Calculated properties

HSE06+D3 run on 2H-SnS2 (P-3m1) finished: calculated smallest direct gap = 2.831 eV, harmonic mean of the directional hole effective masses = 0.548 mₑ; vs experiment: smallest direct gap 2.88 eV (optical measurement)